Computed values

Au1 Cl3 Rb1 (No. 12), spin polarization neglected | r2SCAN+rVV10 | atomic volume: 28.1 Å³/atom
As1 Li1 Te1 Th1 (No. 160) | r2SCAN+rVV10 | ΔHf: -1.28 eV per atom
O1 Rh1 (No. 131) | r2SCAN meta-GGA | ΔHf: -0.67 eV per atom; vs expt.: O1 Rh1 (phase not stated): formation enthalpy = -21.7 kcal/mol (298 K)
ZrNbTe2I2 (Imm2) | r2SCAN+rVV10 | ΔHf: -0.86 eV per atom
Ag1 O2 Rb1 (No. 63) | r2SCANh | atomic volume: 21.0 Å³/atom
MgMn2O4 (Pm) | r2SCAN+U | atomic volume: 10.6 Å³/atom; vs expt.: MgMn2O4 (I41/amd): volume = 10.88 Å³/atom (diffraction)
F11 Mn2 Tl7 (No. 38) | r2SCAN+U | atomic volume: 18.9 Å³/atom
Ba1 F1 Li1 S1 (No. 129) | HSE06 hybrid DFT | atomic volume: 19.9 Å³/atom
Br2 Cd1 O4 Pb3 (No. 119) | G0W0 from r2SCAN (with r2SCAN's spin-orbit coupling added) | calculated smallest direct gap from G0W0 with spin-orbit coupling: 1.65 eV | calculated ΔEg (direct minus fundamental, SOC-corrected G0W0): 0.31 eV
Al1 F6 Na3 (No. 225) | r2SCAN0 | magnetization M: 0.00 μB/atom
Al1 Li1 O6 Si2 (No. 1) | r2SCAN+D4 | D_calc: 2.11 g/cc | energy relative to competing phases: 56 meV atom⁻¹; vs expt.: Al1 Li1 O6 Si2 (spodumene, C2/c): density = 3.18 g/cm³ (single crystal)
As2 In1 K1 Zn1 (No. 119) | HSEsol | magnetization M: 0.00 μB/atom
Cu2 Li4 S3 (No. 13), spin polarization neglected | r2SCAN meta-GGA | atomic volume: 17.0 Å³/atom
Ca1 Ga2 S4 (No. 82) | r2SCAN+rVV10 | ΔHf: -1.27 eV per atom
TlNbOBr4 (P4) | r2SCAN meta-GGA | calculated Eg: 1.92 eV
Ga1 Na2 Tl1 (No. 216) | r2SCAN meta-GGA | atomic volume: 22.9 Å³/atom
Se4 Te1 Tl2 (No. 12) | r2SCAN+rVV10 (remark: the crystal is unstable) | energy release (−ΔE) on reactive uptake of O2: 3.26 eV per molecule
CeIrAl4 (Cmcm) | r2SCAN meta-GGA | calculated Eg: 0.00 eV
Au4 Sc1 Sn4 (No. 156) | r2SCAN meta-GGA | bulk modulus K: 84 GPa
Ca3Fe2O5Br2 (Imm2) | r2SCAN+rVV10 | magnetization M: 0.00 μB/atom
In2 Te4 Zn1 (No. 227) | HSE06+D3 | calculated Eg: 0.68 eV; vs expt.: In2 Te4 Zn1 (I-4): band gap = 1.4 eV (indirect, photoconductivity)
As6 Ru6 Zr5 (No. 229) | DFT (PBE) | D_calc: 8.83 g/cc | energy relative to competing phases: 115 meV atom⁻¹ | E_coh: 5.94 eV per atom | electronic DOS g(EF): 1.10 per eV per atom
Cs2 F6 Hf1 (No. 164) | an optimally tuned hybrid with spin-orbit coupling | calculated Eg: 12.41 eV
Mn1 Ti3 (No. 223) | DFT (PBEsol) | D_calc: 5.55 g/cc | electronic DOS g(EF): 1.89 per eV per atom
K1 O6 Sr1 Ta1 Tc1 (No. 216) | r2SCAN+rVV10 | ΔHf: -2.73 eV per atom
C2 N2 Pt1 Zn1 (No. 36) | r2SCAN meta-GGA | magnetization M: 0.00 μB/atom
defect chalcopyrite HgGa2S4 (No. 82) | HSE06, on the structure from r2SCAN+rVV10, of the electrons alone, at long wavelengths | refractive index n (HSE06): 2.407 | birefringence Δn calculated with HSE06: 0.053; vs expt.: refractive index = 2.38 (at 10400 nm, in the basal plane, 298 K), size of the birefringence = 0.06 (defect chalcopyrite, approximate)
Fe3(HPO4)2(OH)5·H2O (No. 1) | r2SCAN+rVV10 | D_calc: 2.99 g/cc | energy relative to competing phases: 41 meV atom⁻¹ | E_coh: 4.52 eV per atom
Cr1 I6 Na1 Rb2 (No. 164) | r2SCAN meta-GGA | ΔHf: -1.23 eV per atom
simple cubic P | DFT (PBE) | energy relative to competing phases: 128 meV atom⁻¹
Co1 F2 (No. 164) | HSE06 hybrid DFT | calculated Eg: 4.99 eV
Co1 Sb1 Sc1 (No. 62), spin polarization neglected | r2SCAN meta-GGA | shear elastic modulus: 52 GPa | elastic modulus (E): 135 GPa